Simulation summary

crystal  symmetry  system  measured  functional  remark  formation energy [eV/atom]
AlIn5PAs5  Pm  -  -  MACE-MPA-0 (machine-learned potential)  -  -0.27
AsBrZn2  P3m1  -  -  DFT (PBEsol)  doubtful: it includes the strain energy of another functional's geometry  -0.33
SiS2 (silicon disulfide)  C2  -  SiS2 (Ibam): formation enthalpy = -250.6 kJ/mol (298 K)  DFT (r2SCAN)  -  -0.59
AlAsGaN  Cm  Cm order with 56% unlike pairs  -  AM05  doubtful: it includes the strain energy of another functional's geometry  -0.28
CN4Ta4V  Cm  -  -  DFT (PBE)  -  -0.97
TaW3S8  P-6m2  -  -  PBE+D3(BJ)  -  -1.01
FeMn2Ni  P2/m  -  -  PET-OMat-S (machine-learned potential)  -  0.05
PtSi (platinum silicide)  F-43m  -  PtSi (Pnma): formation enthalpy = -120 kJ/mol (298.15 K)  PET-OMat-S (machine-learned potential)  -  -0.42
C2SiTa  P3m1  P3m1 order with 12% unlike pairs  -  DFT (PBEsol)  -  -0.02
GeHfNi  F-43m  -  -  DFT (PBEsol)  -  -0.80
CNTaZr  P3m1  -  -  SCAN  doubtful: it includes the strain energy of another functional's geometry  -0.82
CoFe7  Cmmm  -  -  DFT (r2SCAN)  -  -0.06